{"formula": "tetragonal Cs2O8RbTa", "sg": "I-42m, tetragonal", "xc": "LDA", "enthalpy of formation [eV/atom]": -1.7}
{"formula": "IrCo5", "sg": "Amm2", "case": "at 6 GPa", "xc": "PBE", "atomic volume [Å^3/atom]": 11}
{"formula": "β-Cl3CrCs", "xc": "MACE-MPA-0 (machine-learned potential)", "remark": "not the ground state", "enthalpy of formation [eV/atom]": -1.5}
{"formula": "HfWSi4", "sg": "Amm2", "xc": "LDA", "mean density of states in a window of roughly ±0.2 eV centred on EF [states/eV per atom]": 0.452}
{"formula": "α-Cl2Mg", "sg": "R-3m, rhombohedral", "case": "(0001)-plane biaxial strain: +1.2%", "experimental value": "unstrained Cl2Mg (R-3m): band gap 7.5 eV (estimated from Cl K X-ray emission and absorption spectra)", "xc": "GW (G0W0 from PBE)", "calculated minimum direct band gap [eV]": 7.963}
{"formula": "ZnSiN2", "sg": "R3m", "xc": "PBE+D3(BJ)", "CBM effective mass [m_e]": 0.22}
{"formula": "rhombohedral F2H2KSc", "sg": "R3m, rhombohedral", "xc": "revTPSS", "calculated minimum direct band gap [eV]": 3.910}
{"formula": "zinc-blende CdTe", "sg": "F-43m", "experimental value": "volume 34.01 Å³/atom (diffraction)", "xc": "r2SCAN", "atomic volume [Å^3/atom]": 35}
{"formula": "hexagonal Li2Pt", "sg": "P63/mmc, hexagonal", "experimental value": "Li2Pt (P6/mmm): volume 13.52 Å³/atom (diffraction)", "xc": "LDA", "atomic volume [Å^3/atom]": 12}
{"formula": "trigonal CMo2N3Ta2", "sg": "P3m1, trigonal", "xc": "MACE-MPA-0 (machine-learned potential)", "enthalpy of formation [eV/atom]": -0.5}
{"formula": "triclinic GeO8Si2Sn", "sg": "P1, triclinic", "xc": "r2SCAN", "CBM effective mass [m_e]": 0.61}
{"formula": "tetragonal Ag2Al3Ni", "sg": "P4/mmm, tetragonal", "case": "(001)-plane biaxial strain: -0.75%", "xc": "PBE", "length of lattice vector a [Å]": 2.932, "c [Å]": 10.55, "density [g/cm3]": 6.511, "average nearest-neighbor distance ⟨dNN⟩ [Å]": 2.665, "shortest Al–neighbor distance in the first coordination shell [Å]": 2.503, "longest center-to-vertex distance in the Al coordination polyhedron [Å]": 2.932}
{"formula": "monoclinic Mn2SeTe", "sg": "P2/m, monoclinic", "case": "-1.5% [001] uniaxial strain", "xc": "HSE06", "maximum site-projected spin moment [μ_B]": 4.474}
{"formula": "monoclinic CSi4", "sg": "C2/m, monoclinic", "xc": "PBE", "average distance from the C site to its 4 nearest neighbors [Å]": 1.820}
{"formula": "bcc Fe", "sg": "Im-3m, cubic", "experimental value": "volume 11.73 Å³/atom (diffraction)", "xc": "PET-OMat-S (machine-learned potential)", "atomic volume [Å^3/atom]": 11}
{"formula": "Sn4Ge4Te9S3", "sg": "P1", "case": "-4.5% uniaxial strain along [100], other dimensions held", "xc": "rVV10", "average nearest-neighbor distance ⟨dNN⟩ [Å]": 2.565, "shortest S–neighbor distance in the first coordination shell [Å]": 2.268, "longest center-to-vertex distance in the S coordination polyhedron [Å]": 2.289}
{"formula": "orthorhombic Pb2S6SnTi", "sg": "Amm2, orthorhombic", "xc": "r2SCAN", "remark": "doubtful: it includes the strain energy of another functional's geometry", "enthalpy of formation [eV/atom]": -0.7}
{"formula": "monoclinic C2Ge2Si3Sn", "sg": "Pm, monoclinic", "case": "under 10 GPa pressure", "xc": "GFN1-xTB (tight binding)", "remark": "doubtful: it relaxed to a cell whose proportions differ from the given one's by over 8%", "mean density of states in a window of roughly ±0.2 eV centred on EF [states/eV per atom]": 0.201}
{"formula": "trigonal Bi4GeTe7", "sg": "P-3m1, trigonal", "xc": "rev-vdW-DF2", "atomic volume [Å^3/atom]": 33}
{"formula": "cubic MoSe2", "sg": "Pa-3, cubic", "experimental value": "MoSe2 (2H, P63/mmc): band gap 1.1 eV (indirect, bulk)", "xc": "PBE", "calculated band gap [eV]": 0.0}
{"formula": "rhombohedral N5Nb4V", "sg": "R-3m, rhombohedral", "xc": "PET-OMat-S (machine-learned potential)", "Voigt–Reuss–Hill shear modulus [GPa]": 92.67, "polycrystalline Young's modulus (Hill) [GPa]": 250.1, "elastic constant C11 [GPa]": 396.9, "elastic constant C12 [GPa]": 180.9, "elastic constant C13 [GPa]": 245.8, "elastic constant C33 [GPa]": 350.1}
{"formula": "hexagonal GeTi", "sg": "P63/mmc, hexagonal", "xc": "PET-MAD-S 1.6 (machine-learned potential)", "remark": "without LO-TO splitting", "highest Γ-point phonon frequency [1/cm]": 340}
{"formula": "rhombohedral Ga2InO6Sc", "sg": "R3, rhombohedral", "case": "(0001)-plane biaxial strain: +0.75%", "xc": "PBEsol", "strain perpendicular to the (0001) plane [%]": -0.676}
{"formula": "orthorhombic Ba2BiO6Ta", "sg": "Pmm2, orthorhombic", "case": "keeping the Pb2BiTaO6 lattice", "xc": "rev-vdW-DF2", "CBM effective mass [m_e]": 0.95}